Computed values

Within r²SCAN, Si6SnC5 (space group #157) is found to have a volume of 13 Å³ per atom. Within LDA, Sb2Te3 (space group #166) is found to have a volume of 31 Å³ per atom. Measurements on Sb2Te3 (R-3m) find a volume of 31.24 Å³/atom (diffraction). Within GGA-PBEsol, ScInAl2N4 (space group Pm) is found to have a volume of 12 Å³ per atom. L12 CeAl3 was studied in PET-OMat-S (machine-learned potential), where its volume equals 20 Å³ per atom. Within PET-OMAD-S (machine-learned potential), intermetallic Mg2AgLa (space group #225) is found to have a volume of 24 Å³ per atom. TiGeSi (space group #15) was studied in GGA-PBEsol, where its volume equals 15 Å³ per atom. WSSe (space group #160) was studied in LDA, where its volume equals 18 Å³ per atom. SnBiSbTe4 (space group #160) was studied in LDA, where its volume equals 32 Å³ per atom. Within PBE+D3(BJ), SnPt4Se10 (tin platinum selenide) (space group #12) is found to have a volume of 21 Å³ per atom. ordered InSb0.75As0.25 (space group #215) was studied in r²SCAN, where its volume equals 34 Å³ per atom. Within r²SCAN+rVV10, Ge2Sb4Se3Te5 (space group #8) is found to have a volume of 29 Å³ per atom. Within MACE-MPA-0 (machine-learned potential), Sn2Pb2Si4C5Ge3 (space group Pm) is found to have a volume of 18 Å³ per atom. ordered Ti0.5Zr0.5C (space group #123) was studied in PET-OMAD-S (machine-learned potential), where its volume equals 11 Å³ per atom. Cs2AgVO4 (space group Cmc21) was studied in PET-OMAD-S+D3(BJ) (machine-learned potential), where its volume equals 19 Å³ per atom. Within GGA-PBEsol, O1-LiTiS2 is found to have a volume of 15 Å³ per atom. Experimentally, it has a volume of 16.03 Å³/atom (diffraction). Within LDA, HfZr2TiO8 (space group I-4) is found to have a volume of 11 Å³ per atom.